Benchmark for Ba2TiGe2O8 (Cmm2)

### Volume
| source | value | notes |
|---|---|---|
| r²SCAN+D4 | 15.7 Å³/atom | calculated |
| PBE0 | 15.93 Å³/atom | calculated |
| PBE+D3 | 16 Å³/atom | calculated |
| LDA | 15.07 Å³/atom | calculated |
| HSEsol | 15.44 Å³/atom | calculated |
| r²SCAN0 | 15.62 Å³/atom | calculated |
| BLYP | 17.01 Å³/atom | calculated |
| r²SCANh | 15.75 Å³/atom | calculated |
| r²SCAN | 15.84 Å³/atom | calculated |
| revPBE | 16.93 Å³/atom | calculated |
| B3LYP | 16.45 Å³/atom | calculated |
| GGA-PBEsol | 15.67 Å³/atom | calculated |
| HSE | 15.95 Å³/atom | calculated |
| GGA-PBE | 16.42 Å³/atom | calculated |
| experiment | 15.61 Å³/atom | diffraction |